Simulation summary

With HSE, we obtain for tetragonal In3GaAs4 [P-4m2, no. 115] (+0.75% (110) biaxial strain) a calculated direct band gap of 0.459 eV. In experiments on unstrained In0.75Ga0.25As (alloy, F-43m), the band gap is 0.57 eV (12 K, band-to-band photoluminescence peak).

Calculations on monoclinic KC2O2 [C2/m, no. 12] with GGA-PBEsol yield a calculated direct band gap of 2.652 eV.

Calculations on hexagonal Mg5ZnO6 [P-6m2, no. 187] (external pressure of 2 GPa) with GGA-PBEsol yield a calculated band-gap energy of 2.63 eV.

Calculations on tetragonal zircon BiVO4 [I41/amd, no. 141] with r²SCAN yield an E_form of -2.12 eV per atom.